{"formula": "In3AlP4", "sg": "Pmm2", "experimental value": "In3AlP4 (alloy, P63mc): band gap 2.05 eV (nanostructure, 300 K, cathodoluminescence)", "xc": "PBE0@PBE", "computed direct band gap [eV]": 2.566}
{"formula": "ordered MgBr1.5I0.5", "sg": "P3m1", "xc": "PBE+D3(BJ)", "computed direct band gap [eV]": 3.028}